formula & space group & system & theory & remark & result & experiment \\
\hline
Zr4AlC2 & Cmcm & dilute N solute & DFT-PBEsol & - & C-site substitutional solution enthalpy of N -3.87 eV; ΔH$_{sol}$(N on C site) at saturation 0.11 eV; volume change per N atom substituting for C -2.8 Å³ & - \\
ScRhAl & Pnma & - & DFT-r2SCAN & - & formation energy per atom -0.97 eV/atom & - \\
NiFe$_{8}$ & C2/m, no. 12 & (1 1 $\bar{1}$) facet & DFT-r2SCAN & - & workfunction 4.01 eV & - \\
Ta$_{2}$AgTe$_{4}$ & Pm, no. 6 & - & DFT-HSE06 & - & calculated E$_{gap}$ 0.00 eV & - \\
MnMo$_{3}$B$_{4}$ & Pmm2, no. 25 & (1 1 0) facet & DFT-r2SCAN & - & γ$_{surf}$ 2.74 J/m2 & - \\
Pb$_{2}$O$_{4}$C & P2$_{1}$2$_{1}$2$_{1}$, no. 19 & - & r2SCAN+rVV10 & - & magnetic moment 0.00 μB per atom & - \\
SrRhBi2 & Immm & - & r2SCAN+rVV10 & - & rigidity modulus 24 GPa; Young's modulus (Y) 65 GPa & - \\
Ta$_{2}$HfTe$_{6}$ & C2/m, no. 12 & - & r2SCAN+D4 & the magnetic order is undecided & magnetic moment 0.08 μB per atom & - \\
zinc-blende CoO & F$\bar{4}$3m, no. 216 & (1 1 0) facet & the study of adsorption in HSE06 (starting from r2SCAN's structures) & - & hydrogen adsorption energy calculated with the HSE06 hybrid functional 0.26 eV & - \\
Mg4Pt2AlSi & P-6m2 & - & r2SCAN+rVV10 & - & magnetic moment 0.00 μB per atom & - \\
Al$_{2}$CaSi$_{2}$ & P$\bar{3}$m1, no. 164 & - & DFT-HSE06 & - & calculated E$_{gap}$ 0.00 eV & band gap = 0 eV (Al2CaSi2 type, a metal, no gap) \\
alpha-TeO2 & P41212 & - & DFT-HSE06 & - & calculated direct band gap 4.21 eV; calculated band gap including spin-orbit coupling 4.06 eV; density ρ 5.75 g cm⁻³; decomposition energy ΔE$_{d}$ (compound minus competing phases) 17 meV atom⁻¹ & smallest direct gap = 3.79 eV (alpha-TeO2 (paratellurite), powder, diffuse reflectance spectroscopy), optical gap = 3.75 eV (α), density = 5.9 g/cm³ \\
Mg3ZnO4 & Cm & - & evGW0 from r2SCAN & - & lowest direct quasiparticle bandgap at the evGW₀ level 5.76 eV & - \\
ZrSb & P6$_{3}$/mmc, no. 194 & - & DFT-r2SCAN & - & volume 25.0 Å^3/atom & - \\
Ga$_{3}$NiZr$_{3}$ & C2/m, no. 12 & - & DFT-r2SCAN & - & K$_{0}$ 131 GPa & - \\
SrGe2 & Pnma & - & DFT-HSE06 & - & calculated direct band gap 0.99 eV & - \\
Cu$_{2}$O$_{5}$S & C2/m, no. 12 & - & DFT-r2SCAN & - & density ρ 4.17 g cm⁻³; decomposition energy ΔE$_{d}$ (compound minus competing phases) 17 meV atom⁻¹; cohesive energy 4.21 eV/atom & density = 4.17 g/cm³ (dolerophanite, specific gravity) \\
Ga$_{2}$V$_{3}$C & P4$_{1}$32, no. 213 & - & DFT-r2SCAN & - & calculated E$_{gap}$ 0.00 eV & - \\
bcc Nb & - & - & DFT-r2SCAN & - & formation energy per atom 0.00 eV/atom & - \\
PtNb$_{3}$ & Fm$\bar{3}$m, no. 225 & (3 1 1) facet & DFT-r2SCAN & - & γ$_{surf}$ 2.44 J/m2 & - \\
YSc3O6 & Ia-3 & - & G₀W₀@r2SCAN & - & offset of the lowest direct bandgap above the fundamental bandgap in one-shot GW before excitonic corrections 0.06 eV & - \\
AuPrSb$_{2}$ & P4/nmm, no. 129 & neutral Au vacancy & r2SCAN+rVV10 & 4f moments left out & net magnetic moment of the vacancy supercell relative to the pristine supercell 0.00 Bohr magnetons & - \\
Au$_{7}$LuBa$_{4}$F$_{32}$ & P1, no. 1 & - & DFT-r2SCAN & - & calculated E$_{gap}$ 2.73 eV & - \\
Al$_{8}$Cd$_{7}$MgSb$_{8}$Te$_{8}$ & P1, no. 1 & ($\bar{4}$ 1 1) facet & DFT-r2SCAN & - & γ$_{surf}$ 0.44 J/m2 & - \\